ZrSnP2I2 (space group Pm) / PBE+D3(BJ) / volume: 27.5 Å³/atom
GeSiCSn (space group P3m1), +2.4% uniaxial strain along [0001] / PBEsol / volume: 18.7 Å³/atom
YSc3Al2N6 (space group C2), under biaxial strain of -1% in the (001) plane / r²SCAN / volume: 10.8 Å³/atom
Au2ZnSiS4 (space group I-42m), at 4 gigapascals / r²SCAN / volume: 19.5 Å³/atom
FeTeSe (space group Pmn21), under biaxial strain of +1% in the (001) plane / PBE / volume: 19.3 Å³/atom
Al7N2P3As2 (space group Cm) / SevenNet-0 (machine-learned potential) / volume: 17.8 Å³/atom
rock-salt lanthanum arsenide / LDA / volume: 27.9 Å³/atom; vs experiment: volume 28.72 Å³/atom (diffraction)
Ba3HfTi2O9 (space group P4mm), uniaxial strain ε = -2% along [001] / MACE-MPA-0 (machine-learned potential) / volume: 13.6 Å³/atom
Pb2SnSSe2 (space group Immm), uniaxial strain ε = -1.5% along [100] / PBE / volume: 28.5 Å³/atom
Sc2AlGaO6 (space group Cm), at 12 gigapascals / PBEsol / volume: 10.2 Å³/atom
In2GeHfO7 (space group Cm), +3% biaxial strain in the (001) plane / PBEsol / volume: 14.4 Å³/atom
MgZnSi2As4 (space group I-4) / MACE-MPA-0 (machine-learned potential) / volume: 23.2 Å³/atom